DFT results

* rhombohedral FeO₆TaZn₂ (No. 146): r²SCAN+U V/N 10.7 Å3/atom
* monoclinic Be₂O₅Y₂ (No. 7): DFT (r2SCAN) V/N 10.9 Å3/atom
* monoclinic C₅H₁₀PN (No. 6): r²SCAN+D4 V/N 14.0 Å3/atom
* hexagonal HfIrSn (No. 190): DFT-PBE V/N 19.2 Å3/atom
* L12 AlZr₃: DFT-PBE net magnetization 0.00 μB per atom
* rhombohedral Al₄C₄Mg (No. 166): hybrid DFT (HSE06) V/N 11.0 Å3/atom
* LiLa2Ni2N3 (Immm): DFT (r2SCAN) maximum atomic magnetic moment μ_max 0.45 μ_B, magnetization 0.00 T, Fermi-level spin polarization magnitude 0.0 %, energy of the lowest non-ferromagnetic order relative to the ferromagnetic state -18.9 meV per magnetic atom
* rhombohedral F₆FeNaNi (No. 146): r²SCAN+U V/N 12.6 Å3/atom
* cubic Co₂Sc (No. 227), spin polarization neglected: DFT-PBE density 6.76 g/cm3, cohesive energy (E_coh) 5.06 eV atom⁻¹, total DOS at the Fermi energy 1.05 per eV per atom
* triclinic IrNiO₃ (No. 2): DFT (r2SCAN) density 9.61 g/cm3, energy relative to competing phases 119 meV atom⁻¹, cohesive energy (E_coh) 4.98 eV atom⁻¹
* rhombohedral B₂CdO₆Ti (No. 148): DFT (r2SCAN) shear modulus G 69 GPa, tensile modulus 181 GPa
* cubic ordered Sr₀.₅Ca₁.₅Pb (No. 224): hybrid DFT (HSE06) computed lowest direct bandgap 0.96 eV
* tetragonal F₁₁K₂Tc₂ (No. 139): DFT (r2SCAN) formation energy -2.58 eV atom⁻¹
* orthorhombic Hf₂KTe₆ (No. 38): r²SCAN+rVV10 formation energy -0.87 eV atom⁻¹
* orthorhombic Br₆CrMn₂ (No. 58), element: Cr: r²SCAN+U+V average linear-response Hubbard U (r2SCAN) 5.36 eV, average metal–ligand intersite Hubbard V from linear response (r2SCAN) 0.19 eV
* monoclinic AuCl₃Rb (No. 12): HSEsol V/N 29.7 Å3/atom
* monoclinic KO₆Pb₂Re (No. 11): DFT (r2SCAN) V/N 20.6 Å3/atom
* Be4OF6 (P63mc): r²SCAN+rVV10 V/N 10.0 Å3/atom
* scheelite-type strontium molybdate(VI) (No. 88): DFT (r2SCAN) net magnetization 0.00 μB per atom
* orthorhombic NiO₄Te (No. 30), transition: Néel: PBE force theorem force-theorem Weiss temperature -232 K, magnon bandwidth from the magnetic force theorem 90 meV, force-theorem magnon velocity 33.7 km/s
* trigonal LuP₃Y₂ (No. 164): DFT-PBE density 5.55 g/cm3, energy relative to competing phases 2 meV atom⁻¹, cohesive energy (E_coh) 5.47 eV atom⁻¹, total DOS at the Fermi energy 0.10 per eV per atom
* Mo (Im-3m), (321) surface: DFT (r2SCAN) surface energy σ 3.24 J m-2; vs observed: Mo (Im-3m): mean surface energy = 1.96 J/m² (solid at melting point)
* Na2Ca3Al2F14 (I213): r²SCAN0 V/N 12.5 Å3/atom; vs observed: volume = 12.85 Å³/atom (diffraction)
* Na2CuF4 (P21/c): r²SCAN+rVV10 density 3.74 g/cm3, energy relative to competing phases -16 meV atom⁻¹, cohesive energy (E_coh) 3.96 eV atom⁻¹
* tetragonal rhenium nitride tetrachloride (No. 79): r²SCAN+U+rVV10 V/N 22.5 Å3/atom
* trigonal CsMo₃O₈ (No. 164): DFT (r2SCAN) density 3.88 g/cm3, energy relative to competing phases 28 meV atom⁻¹, cohesive energy (E_coh) 5.51 eV atom⁻¹
* orthorhombic CaMnNaO₄ (No. 43): DFT (r2SCAN) density 3.16 g/cm3, energy relative to competing phases 9 meV atom⁻¹, cohesive energy (E_coh) 4.81 eV atom⁻¹
* tetragonal AlH₆KMg (No. 139): DFT-PBEsol net magnetization 0.00 μB per atom
* monoclinic AlLiNi₂O₆ (No. 12): r²SCAN+rVV10 V/N 9.2 Å3/atom
* Tl2O (P-3m1): vdW-DF-cx net magnetization 0.00 μB per atom
* trigonal MnO₆Pd₂ (No. 162): r²SCAN+U V/N 11.7 Å3/atom
* orthorhombic Gd₃LuS₆ (No. 51): r²SCAN+rVV10 density 6.16 g/cm3, energy relative to competing phases 22 meV atom⁻¹, cohesive energy (E_coh) 5.95 eV atom⁻¹